{"formula": "(001) NaSbO₂ surface", "sg": "C2/c", "case": "8.7 Å film", "xc": "SCAN", "calculated band gap E_g [eV]": 2.2}
{"formula": "Au₆AsPS₆", "sg": "R3", "xc": "PBE0@PBE", "calculated band gap E_g [eV]": 2.9}
{"formula": "YSc2GaN4", "sg": "P1", "xc": "HSEsol", "calculated band gap E_g [eV]": 1.6}
{"formula": "PbCdSeTe", "sg": "R3m", "case": "(11-20) surface, 4.3 Å film", "xc": "HSEsol", "calculated band gap E_g [eV]": 2.2}
{"formula": "HfZrSr₂O₆", "sg": "I4/m", "xc": "PBEsol", "calculated band gap E_g [eV]": 3.9}
{"formula": "Ga4TeSe3", "case": "sheet", "xc": "HSE06@PBE", "calculated band gap E_g [eV]": 2.4}
{"formula": "PtCu2", "sg": "P-3m1", "xc": "LDA", "calculated band gap E_g [eV]": 0.0}
{"formula": "(001) B1 CsI surface", "case": "11.4 Å film", "lab value": "bulk CsI (Pm-3m): band gap 6.2 eV", "xc": "PBEsol", "calculated band gap E_g [eV]": 3.9}
{"formula": "GeS₂", "sg": "P3₂21", "lab value": "GeS2 (amorphous): optical gap 3.07 eV (298 K, Tauc gap)", "xc": "PBEsol", "calculated band gap E_g [eV]": 1.7}
{"formula": "CaZnSnSe4", "sg": "Aem2", "xc": "PBEsol", "calculated band gap E_g [eV]": 1.1}
{"formula": "ordered Na₀.₅Li₀.₅H", "sg": "P4/mmm", "xc": "B3LYP", "calculated band gap E_g [eV]": 5.5}
{"formula": "(112̄0) SiC₂ surface", "sg": "P3̄m1", "case": "5.8 Å film", "xc": "PBEsol", "calculated band gap E_g [eV]": 0.0}
{"formula": "3R-WS₂", "sg": "R3m", "case": "atomically thin sheet, 2 layers", "lab value": "WS2 (R3m): band gap 2.38 eV (nanostructure, 1 layer, 295 K, scanning tunnelling spectroscopy)", "xc": "rev-vdW-DF2", "calculated band gap E_g [eV]": 1.4}
{"formula": "(101̄0) NiAs-type CuSn surface", "sg": "P6₃/mmc", "case": "10.9 Å film", "xc": "PBE", "calculated band gap E_g [eV]": 0.0}
{"formula": "Zr2SnPtS8", "sg": "C2/m", "xc": "HSE06@PBE", "calculated band gap E_g [eV]": 1.5}
{"formula": "(112̄0) ordered In₀.₅Al₀.₅Sb surface", "sg": "R3m", "case": "9.0 Å film", "xc": "LDA", "calculated band gap E_g [eV]": 0.7}
{"formula": "Ga₂In₄P₃Sb₃", "sg": "Cm", "xc": "PBE+rVV10L", "calculated band gap E_g [eV]": 0.0}
{"formula": "(101) Cu₃Ba₂LuO₆ surface", "sg": "P4/mmm", "case": "10.9 Å film", "xc": "PBEsol", "calculated band gap E_g [eV]": 0.0}
{"formula": "HfSSe", "sg": "C2/m", "xc": "HSE06@PBE", "calculated band gap E_g [eV]": 1.5}
{"formula": "corundum-type In₂S₃", "lab value": "In2S3 (β, I41/amd): band gap 2.0 eV", "xc": "PBE0@PBE", "calculated band gap E_g [eV]": 2.1}
{"formula": "(112̄0) CdPbSSe surface", "sg": "R3m", "case": "10.6 Å film", "xc": "PBE0@PBE", "calculated band gap E_g [eV]": 3.0}
{"formula": "PbBr₂", "sg": "Pnma", "xc": "HSE06@PBE", "calculated band gap E_g [eV]": 3.3}
{"formula": "(010) orthorhombic ZnSiN₂ surface", "sg": "Pna2₁", "case": "9.5 Å film", "xc": "HSE06", "calculated band gap E_g [eV]": 3.8}
{"formula": "(100) Ni₂B surface", "sg": "I4/mcm", "case": "7.4 Å film", "lab value": "bulk Ni2B (I4/mcm): band gap 0 eV (metallic, no gap)", "xc": "LDA", "calculated band gap E_g [eV]": 0.0}
{"formula": "Si₂N₂O", "case": "(110) thin film, about 9 Å thick, with As for the outermost N", "xc": "PBEsol", "calculated band gap E_g [eV]": 0.9}
{"formula": "(010) CsHClF surface", "sg": "Ima2", "case": "10.3 Å film", "xc": "HSE06", "calculated band gap E_g [eV]": 6.3}
{"formula": "In₂Te₂S", "case": "atomically thin sheet", "xc": "PBE", "calculated band gap E_g [eV]": 0.0}
{"formula": "(112̄0) ordered Hg₀.₅Zn₀.₅S surface", "sg": "P3m1", "case": "6.0 Å film", "xc": "PBE", "calculated band gap E_g [eV]": 1.8}
{"formula": "(112̄0) AlWN₂ surface", "sg": "P3m1", "case": "6.0 Å film", "xc": "vdW-DF-C09", "calculated band gap E_g [eV]": 0.3}
{"formula": "(110) TaO₂ surface", "sg": "I4₁/amd", "case": "7.1 Å film", "lab value": "TaO2 (P42/mnm): band gap 0.3 eV (film, spectroscopic ellipsometry)", "xc": "PBEsol", "calculated band gap E_g [eV]": 0.0}
{"formula": "NaSrAs", "sg": "P-62m", "case": "(10-10) surface, 20.2 Å film", "xc": "GLLB-SC", "calculated band gap E_g [eV]": 2.2}
{"formula": "(111) L12 SnPd₃ surface", "case": "9.3 Å film", "xc": "HSE06", "calculated band gap E_g [eV]": 0.0}